Ti2ON2 (space group Ibca) by r²SCANh => computed Eg 1.7 eV
tetragonal CuGeTe2 (space group I-42d, #122) by HSE => computed Eg 0.0 eV
tetragonal Zr3Co2Pd2Sn3 (space group I-4m2, #119) by r²SCAN => computed Eg 0.0 eV
Ba2Cl3F13 (space group R-3) by r²SCAN => computed Eg 3.7 eV
rhombohedral Cs2Zn3Sn2 (space group R-3m, #166) by HSE => computed Eg 1.3 eV
NaCrP2S6 (space group P21/c) by HSE => computed Eg 2.9 eV
monoclinic CuTiSbS4 (space group P2_1/m, #11) by r²SCAN+rVV10 => computed Eg 0.1 eV
hexagonal RbKBa5MgFe4W2O19 (space group P6_3mc, #186) by HSE => computed Eg 3.7 eV
monoclinic Sr2HfS4 (space group P2_1/c, #14) by HSE => computed Eg 2.4 eV
trigonal Al2V3S6 (space group P-31c, #163) by HSE => computed Eg 2.5 eV
V3NiSb5 (space group P21) by r²SCAN+rVV10 => computed Eg 0.0 eV
CuBe4N3 (space group R-3m) by HSE => computed Eg 2.0 eV
monoclinic AuSbTe3 (space group C2/m, #12), spin-paired calculation by r²SCAN+rVV10 => computed Eg 0.0 eV
PtSnSe4 (space group P2/m), no spin by r²SCAN+rVV10 => computed Eg 0.5 eV
rhombohedral NiAl3Ge3 (space group R-3m, #166) by r²SCAN => computed Eg 0.0 eV
cubic PbCl2 (space group Fm-3m, #225) by HSE => computed Eg 4.4 eV [observed: PbCl2 (Pnma): band gap = 4.86 eV (probably a direct gap, at an unstated temperature, from optical spectra, on microcrystals embedded in NaCl)]
rhombohedral Si3N4 (space group R-3, #148) by r²SCAN => computed Eg 5.1 eV [observed: Si3N4 (amorphous): band gap = 5.0 eV (approximate value)]
cubic Sn3As8 (space group I2_13, #199) by HSE => computed Eg 2.3 eV
HgBeO2 (space group Immm) by r²SCAN+rVV10 => computed Eg 1.3 eV
monoclinic ZrSnSiO6 (space group C2/m, #12) by r²SCAN+rVV10 => computed Eg 3.8 eV
orthorhombic V2O5 (space group Imm2, #44) by HSE => computed Eg 2.4 eV [observed: V2O5 (Pmmn): band gap = 2.2 eV (indirect)]
NaCdOF (space group P4/mmm) by HSE => computed Eg 1.5 eV
tetragonal RbMnP (space group P4/nmm, #129) by r²SCAN+rVV10 => computed Eg 1.2 eV
Sr3CoFeO5 (space group Cm) by r²SCAN+U => computed Eg 1.5 eV